Simulation summary

Compound, Space group, Case, Theory, Remark, Result, experiment
Al₂CoCu₂Nb, Pmma, -1% strain applied along the [010] axis, GGA-PBEsol, -, mean density of states in a window of roughly ±0.4 eV centred on E_F 0.560 states/eV per atom; strain energy per atom 0.335 meV atom⁻¹; longitudinal stress in uniaxial tension (+) or compression (−) -0.810 GPa, -
MgCoCuZn, Pmmm, on the lattice of MgRhCuZn, optPBE-vdW, -, mean density of states in a window of roughly ±0.2 eV centred on E_F 0.767 states/eV per atom; Fermi-surface average of v_F 2.894 10⁵ m/s; DOS spin polarization near E_F -36.66 %; maximum local spin moment 0.797 μB, -
CoGeIr₂Ni₃Si₅, Pmm2, -, MACE-MPA-0 (machine-learned potential), -, ΔH_f -0.39 eV atom⁻¹, -
In5Sn2, C2/m, -, GGA-PBEsol, -, ΔH_f 0.00 eV atom⁻¹, -
Cr₅CsSe₈, C2/m, at 0.5 GPa, PBEsol+DMFT, -, theoretical E_gap 0.69 eV, -
F₃Sb, Ama2, -, HSEsol, -, theoretical E_gap 5.53 eV, optical gap = 4.3 eV (UV-vis-NIR absorption edge)
C₄H₂₀Cl₆Ir₂O₆, P1̄, "(001) in-plane biaxial strain of +1.6%, no out-of-plane cell relaxation", HSE06+D3(BJ), doubtful, average electron effective mass 3.78 m0, -
BiSc₄Se₃, Pmmm, +2.4% strain applied along the [010] axis, GGA-PBEsol, -, cell volume per atom 21.7 Å³/atom, -
BaAu2SiS3Se, P1, P1 order with 50% unlike pairs, BEEF-vdW, -, theoretical E_gap 1.22 eV, -
F₆NiSb, R3̄, at 6 GPa, LDA (VWN), -, magnetization M 0.16 μB/atom, -
NbReSe4, Pm, -, r2SCAN+D3(BJ), -, cell volume per atom 20.8 Å³/atom, -
MnWC2, P63/mmc, -, PBEsol+SOC, -, mean density of states in a window of roughly ±0.2 eV centred on E_F 0.500 states/eV per atom, -
TaMoNiAl9, R3, -, EAM (force field), doubtful: it relaxed to a cell whose proportions differ from the given one's by over 8%, polycrystalline shear modulus in the Voigt-Reuss-Hill approximation 25.66 GPa; E_VRH 68.45 GPa; elastic constant C11 122.9 GPa; elastic constant C12 68.08 GPa; elastic constant C13 36.16 GPa; elastic constant C33 101.8 GPa, -
Cl₆CoKY, P312, -, GGA-PBEsol, -, length of lattice vector a 6.496 Å; unit cell dimension c 6.902 Å; crystal density 2.631 g/cm^3; mean nearest-neighbour distance 2.514 Å, -
AlBiSe, Pnma, -, LAK, -, theoretical E_g^dir 1.212 eV, -
S₈Sn₃Ta, P3̄m1, biaxially strained by -1.5% in the (0001) plane, LDA, -, mean density of states in a window of roughly ±0.4 eV centred on E_F 0.173 states/eV per atom, -
Na₂O₆RuSc, P4/mmm, "P4/mmm ordered phase, 33% dissimilar pairs", r²SCAN, doubtful, magnetization M 0.07 μB/atom, -
InSiTe₃, P3̄1m, "(0001) in-plane biaxial strain of +1%, no out-of-plane cell relaxation", vdW-DF2, -, theoretical E_gap 0.00 eV, -
C12H16Cl4N2O6Pt, P-1, -, HISS, -, theoretical E_g^dir 3.180 eV, -
Mo₂Ta₃W₃, Immm, -2.4% strain applied along the [001] axis, HISS, -, mean density of states in a window of roughly ±0.2 eV centred on E_F 0.409 states/eV per atom; strain energy per atom 9.711 meV atom⁻¹; longitudinal stress in uniaxial tension (+) or compression (−) -7.854 GPa, -
LaCu2BiO2S2, Cmm2, -, M05, -, theoretical E_gap 3.11 eV, -
N, P6₃/mmc, -, HSE06+D3, -, theoretical E_gap 9.24 eV, "N2 (Pa-3): optical gap = 8.5 eV (film, 6 K, VUV absorption)"
Mn₃NbZn₈, P3m1, at 15 GPa, r²SCAN, -, magnetization M 0.70 μB/atom, -
GaIr₂Ti, I4/mmm, -3% strain applied along the [001] axis, HSE12s, -, cell volume per atom 13.9 Å³/atom, -